DFT results

Al2InN3 (No. 164), +1% (0001) biaxial strain
functional: PET-OMat-S (machine-learned potential)
V/N: 10.1 Å³/atom

GeSi (No. 194), under uniaxial strain of -1.2% in the [11-20] direction
functional: GFN1-xTB (tight binding)
remark: without LO-TO splitting
highest Γ-point phonon frequency: 391 cm-1
measured: Si0.5Ge0.5 (diamond-type random alloy, Fd-3m): highest zone-centre phonon = 490 cm⁻¹ (film, 300 K, Raman scattering)